DFT results

1. CsPbSbBr₆ (P312): r²SCAN calculated density 3.918 g cm⁻³, mean nearest-neighbour (NN) spacing 2.942 Å, unit-cell parameter a 7.588 Å, c-axis lattice parameter 8.001 Å, ⟨d_NN⟩ (Pb site, 6-fold coordination) 3.038 Å
2. Ti₄CN₃ (P2/m): r²SCAN calculated density 5.275 g cm⁻³, mean nearest-neighbour (NN) spacing 2.121 Å, unit-cell parameter a 5.112 Å, lattice constant b 2.954 Å, c-axis lattice parameter 5.118 Å, lattice parameter β (conventional cell) 90.19 degrees
3. Y₂Zr₃Zn₂ (R3m): r²SCAN calculated density 6.038 g cm⁻³, mean nearest-neighbour (NN) spacing 2.893 Å, unit-cell parameter a 4.982 Å, c-axis lattice parameter 22.35 Å, average distance from the Y site to its first coordination shell 3.276 Å
4. GaAsO₄ (F4̄3m): r²SCAN calculated density 2.732 g cm⁻³, mean nearest-neighbour (NN) spacing 1.680 Å, unit-cell parameter a 7.975 Å, ⟨d_NN⟩ (As site, 4-fold coordination) 1.657 Å; vs experiment: GaAsO4 (hexagonal, P3121): density = 4.2 g/cm³ (calculated from X-ray cell)
5. Ba₂Nb₂O₇ (C2/m), at 8 GPa: r²SCAN calculated density 5.713 g cm⁻³, mean nearest-neighbour (NN) spacing 1.965 Å, distance from oxygen to the closest atom in its first coordination shell 1.819 Å, maximum first-shell O–neighbour separation r_max 1.993 Å, volume strain ε_V -25.91 %
6. HgTe (F4̄3m), (110) biaxial strain, ε = +1%: r²SCAN calculated density 7.591 g cm⁻³, mean nearest-neighbour (NN) spacing 2.855 Å, distance from mercury to the closest atom in its first coordination shell 2.855 Å, maximum first-shell Hg–neighbour separation r_max 2.860 Å, lattice strain perpendicular to the (110) planes -0.943 %; vs experiment: unstrained HgTe (zincblende, F-43m): density = 8.08 g/cm³
7. WAg₅ (R32): r²SCAN calculated density 11.88 g cm⁻³, mean nearest-neighbour (NN) spacing 2.836 Å, unit-cell parameter a 4.920 Å, c-axis lattice parameter 14.47 Å, ⟨d_NN⟩ (Ag site, 12-fold coordination) 2.879 Å
8. PdCo₂Sn₄ (R3̄m): r²SCAN calculated density 8.825 g cm⁻³, mean nearest-neighbour (NN) spacing 2.605 Å, unit-cell parameter a 4.081 Å, c-axis lattice parameter 27.36 Å, ⟨d_NN⟩ (Co site, 8-fold coordination) 2.638 Å
9. FeIn (P4/mmm): GGA-PBEsol calculated density 9.220 g cm⁻³, mean nearest-neighbour (NN) spacing 2.713 Å, unit-cell parameter a 3.154 Å, c-axis lattice parameter 3.089 Å, ⟨d_NN⟩ (Fe site, 12-fold coordination) 2.849 Å
10. Zn6S2Te3Se (P1): r²SCAN calculated density 5.227 g cm⁻³, mean nearest-neighbour (NN) spacing 2.429 Å, unit-cell parameter a 7.086 Å, lattice constant b 7.098 Å, c-axis lattice parameter 7.098 Å, ⟨d_NN⟩ (Zn site, 4-fold coordination) 2.515 Å
11. TaTiMo₃ (I4mm): r²SCAN calculated density 10.68 g cm⁻³, mean nearest-neighbour (NN) spacing 2.718 Å, unit-cell parameter a 3.176 Å, c-axis lattice parameter 15.93 Å, ⟨d_NN⟩ (Ti site, 8-fold coordination) 2.766 Å
12. MgZrCuAg (F4̄3m): r²SCAN calculated density 6.790 g cm⁻³, mean nearest-neighbour (NN) spacing 2.835 Å, unit-cell parameter a 6.548 Å, ⟨d_NN⟩ (Cu site, 8-fold coordination) 2.835 Å
13. stannite Cu₂HgGeS₄: r²SCAN calculated density 5.515 g cm⁻³, mean nearest-neighbour (NN) spacing 2.304 Å, unit-cell parameter a 5.507 Å, c-axis lattice parameter 10.49 Å, ⟨d_NN⟩ (Hg site, 4-fold coordination) 2.567 Å; vs experiment: density = 5.53 g/cm³ (stannite, 300 K, X-ray), a = 5.48, c = 10.532 Å (powder X-ray diffraction)
14. Ba2Ca2Ag3AuBi4 (Cm): GGA-PBEsol calculated density 8.304 g cm⁻³, mean nearest-neighbour (NN) spacing 3.013 Å, unit-cell parameter a 18.70 Å, lattice constant b 4.821 Å, c-axis lattice parameter 8.425 Å, lattice parameter β (conventional cell) 115.7 degrees
15. YGa2Ge2 (P-3m1): r²SCAN calculated density 5.892 g cm⁻³, mean nearest-neighbour (NN) spacing 2.635 Å, unit-cell parameter a 4.338 Å, c-axis lattice parameter 6.459 Å, ⟨d_NN⟩ (Ga site, 4-fold coordination) 2.552 Å
16. Rb2VI3F (Immm): HSE calculated density 4.260 g cm⁻³, mean nearest-neighbour (NN) spacing 2.898 Å, unit-cell parameter a 4.264 Å, lattice constant b 5.942 Å, c-axis lattice parameter 19.13 Å, ⟨d_NN⟩ (Rb site, 7-fold coordination) 3.650 Å